According to r2SCAN, GeScBiTe4 (space group I-4m2, No. 119) (uniaxial [001] strain of +3%) has a mean atomic volume of 32.6 Å^3/atom. According to PET-OMat-S (machine-learned potential), Pb2Co2RuMn (space group P-3m1, No. 164) (uniaxial [1-100] strain of +1.5%) has a ΔE vs. the undeformed cell of 1.337 meV/atom and a uniaxial stress σ (positive in tension) of 1.767 GPa. According to PBEsol, Ag2RbI3 (space group Cmcm, No. 63) has a K_0 of 13 GPa. At the PBEsol level, InCdScO4 (space group R3m, No. 160) (2.5 GPa) shows a computed band gap of 1.28 eV. According to PBE, LuY2LaO6 (space group Cm, No. 8) (-0.75% isotropic strain within the (100) plane) has a lattice parameter a of 13.55 Å, a cell parameter along the b axis of 3.518 Å, a lattice constant c of 6.709 Å, a mass density of 6.781 g cm⁻³, an average nearest-neighbor distance ⟨d_NN⟩ of 2.233 Å and a d_min(O–first shell) of 2.174 Å. According to r2SCAN, ZnCa5O6 (space group P-3m1, No. 164) has a harmonic average of the effective mass of holes over crystal directions of 0.954 mₑ. At the PBEsol level, BP (space group F-43m, No. 216) (in the unit cell of BAs) shows a computed lowest direct bandgap of 3.170 eV. In experiments on BP (F-43m), the smallest direct gap is 4.25 eV (film, photo- and electroreflectance). At the PBE+D3(BJ) level, WMoO4 (space group P-6m2) (-3% biaxial strain in the (0001) plane) (remark: without LO-TO splitting) shows a highest Γ-point phonon frequency of 764 cm-1. At the PBEsol level, ordered ZnS0.625Se0.375 (space group P3m1, No. 156) shows a K_0 of 73 GPa. At the EAM (force field) level, PdNi3 (space group R-3m, No. 166) (remark: without LO-TO splitting) shows a highest Γ-point phonon frequency of 294 cm-1. According to PET-OMat-S+D3(BJ) (machine-learned potential), ordered In0.75Ga0.25Se (space group Pm, No. 6) (uniaxial [100] strain of -2.4%) has a mean atomic volume of 27.8 Å^3/atom. According to HSE06, a sheet of HfZrN2Br2 (+6% uniaxial strain in its plane, at right angles to a shortest lattice vector) has a computed band gap of 2.78 eV. According to PBE+D3(BJ), an ultrathin sheet of Bi2Te3 has an average in-plane Young's modulus of the sheet of 58.10 N/m. According to LDA, α-SrSi2 (+1.5% isotropic strain within the (001) plane) has a computed band gap of 0.00 eV. In the lab, unstrained SrSi2 (P4332) shows a band gap of 0.04 eV (polycrystal, electrical transport). According to SCAN, Pb3SnO4 (space group I4mm, No. 107) (-2.4% isotropic strain within the (001) plane) has an electron effective mass m* of 0.33 mₑ. At the PBEsol level, GaAl2N3 (space group C222) (at 2.5 GPa) shows a harmonic average of the effective mass of holes over crystal directions of 0.618 mₑ.